Computed values

N12 run on Mg3SeTe2 in Cc finished: calculated largest spacing between adjacent energy levels near the Fermi level = 2.220 eV, calculated energy separation between the highest filled and lowest empty states = 2.220 eV
RS-DDH run on kesterite copper zinc germanium sulfide in I-4, Ir_Ge center, on 1 of 4 sublattice sites finished: calculated largest spacing between adjacent energy levels near the Fermi level = 0.265 eV, calculated energy separation between the highest filled and lowest empty states = 0.000 eV [experiment: undoped Cu2ZnGeS4 (I-4): band gap 2.07 eV (300 K, optical transmission)]
DFT-HSE06 run on GeBi2Te4 in R-3m, Y_Bi center, x_Y = 25% finished: calculated largest spacing between adjacent energy levels near the Fermi level = 1.044 eV, calculated energy separation between the highest filled and lowest empty states = 1.044 eV [experiment: undoped GeBi2Te4 (R-3m): band gap 0.2 eV]
DFT (LDA) run on Ga7Te10 in R32, Hg substituting for Ga (site 1 of 3), 1 in 14 finished: calculated largest spacing between adjacent energy levels near the Fermi level = 0.930 eV, calculated energy separation between the highest filled and lowest empty states = 0.000 eV
evGW0@PBEsol run on scheelite YLF, neutral Y_Li center, 24 atoms/cell finished: calculated largest spacing between adjacent energy levels near the Fermi level = 7.318 eV, calculated energy separation between the highest filled and lowest empty states = 3.592 eV [experiment: undoped LiYF4 (I41/a): band gap 10.48 eV]
DFT-r2SCAN run on GaAl4BN6 in P3, neutral Va_Ga center, 72 atoms/cell finished: calculated largest spacing between adjacent energy levels near the Fermi level = 2.862 eV, calculated energy separation between the highest filled and lowest empty states = 0.687 eV
r2SCAN+rVV10 run on CdZn7S8 in Pm, Cl substituting for S (site 6 of 8), 1 in 16 finished: calculated largest spacing between adjacent energy levels near the Fermi level = 2.232 eV, calculated energy separation between the highest filled and lowest empty states = 0.000 eV
HISS run on Rh2O3(II)-type Fe2O3 in Pbcn, Si substituting for O (site 1 of 2), 1 in 24 finished: calculated largest spacing between adjacent energy levels near the Fermi level = 0.756 eV, calculated energy separation between the highest filled and lowest empty states = 0.756 eV, net μ_spin per cell = 70 μB, maximum local spin moment = 4.228 μB [experiment: Fe2O3 (R-3c): optical gap 2.15 eV (roughly, at room temperature, from the reflectance spectrum, on a powder)]
HSE06+D3(BJ) run on NbVO5 in C2/m, Ti_Nb center, on 1 of 6 sublattice sites (remark: doubtful) finished: calculated largest spacing between adjacent energy levels near the Fermi level = 2.216 eV
DFT-HSE06 run on YScInN3 in C2, Pb_In center (site 1 of 2), on 1 of 6 sublattice sites (remark: doubtful: a hybrid seldom loses a moment, so this one has probably kept a false state from its start) finished: calculated largest spacing between adjacent energy levels near the Fermi level = 1.305 eV, calculated energy separation between the highest filled and lowest empty states = 0.000 eV, net μ_spin per cell = 0.000 μB, maximum local spin moment = 0.000 μB
r2SCAN+D3(BJ) run on KYIn2I6 in R3, neutral Y_In center (site 1 of 2), 30 atoms/cell finished: calculated largest spacing between adjacent energy levels near the Fermi level = 1.580 eV, calculated energy separation between the highest filled and lowest empty states = 0.699 eV
TM run on MgCdSe2 in Cm finished: calculated largest spacing between adjacent energy levels near the Fermi level = 1.737 eV, calculated energy separation between the highest filled and lowest empty states = 1.737 eV